Calculated properties

BaZn2P2 (I4/mmm) / HSE06 / net magnetization 0.0 Bohr magnetons per atom
CsNa2HSe2 (I4mm) / PBE / net magnetization 0.0 Bohr magnetons per atom
SrGa2Te4 (I422) / r2SCAN / net magnetization 0.0 Bohr magnetons per atom
cubic CaBa2SeO6 (Fm-3m) / r2SCAN / density ρ 5.89 g/cc / energy above the convex hull of competing phases -58 meV per atom / E_coh per atom 4.95 eV per atom
rhombohedral InAg (R-3m) / r2SCAN / density ρ 8.92 g/cc / E_coh per atom 2.62 eV per atom / N(EF) 0.355 per eV per atom
tetragonal ferrous selenide (P4/nmm) / r2SCAN (remark: or more) / effective hole mass mh* along the direction of largest mass 50 m_e
3R-tantalum(IV) sulfide / r2SCAN, for the best-conducting or the mean polarisation / photon energy at which the interband ε2 reaches 1 for the best-conducting or the mean polarization 1.95 eV / energy of the lowest-lying plasmon mode for the most conducting or the mean polarization 1.16 eV
ThGeTe4 (Cmc21) / r2SCAN+D4 / formation energy -0.8 eV per atom
monoclinic barium tellurite (P21/m) / HSE06 / computed bandgap energy 3.9 eV; vs observed: band gap = 3.7 eV (powder, diffuse reflectance)
cubic thallium monotelluride (Fm-3m) / r2SCAN / density ρ 8.46 g/cc / energy above the convex hull of competing phases 63 meV per atom / E_coh per atom 2.40 eV per atom / N(EF) 0.53 per eV per atom; vs observed: TlTe (tetragonal, I4/mcm): density = 8.42 g/cm³
orthorhombic Cu2CaNaO4 (Amm2) / r2SCAN+rVV10 / lowest principal plasma energy 0.52 eV / solar absorption efficiency of a flat surface 68 % / −Re(ε)/Im(ε) at a wavelength of 633 nm 0.00 / optical reflectance for 633 nm light 29 %
Ga2AlN3 (Pmn21) / HSE06 / computed bandgap energy 3.6 eV; vs observed: Ga2AlN3 (alloy, P63mc): band gap = 4.09 eV (film, photoluminescence peak)
orthorhombic TiHfSi2 (Amm2) / LDA / density ρ 7.67 g/cc / N(EF) 0.28 per eV per atom
rhombohedral InPbTe2 (R-3m) / linear response in PBEsol / λ 0.81
monoclinic SnSrS2 (Pm) / r2SCAN+rVV10 / effective hole mass mh* along the direction of largest mass 1.75 m_e / VB1–VB2 splitting at the VBM 2.58 eV / smallest vertical gap to the next band up among states near the conduction band edge 1.18 eV / minimum splitting between the top two valence bands near the VBM 2.18 eV / energy separation between the CBM and the opposite-spin conduction band edge 0.00 eV / energy separation between the VBM and the opposite-spin valence band edge 0.00 eV
monoclinic Al2GaLi3O6 (C2/m) / r2SCAN / density ρ 4.02 g/cc / energy above the convex hull of competing phases 20 meV per atom / E_coh per atom 5.35 eV per atom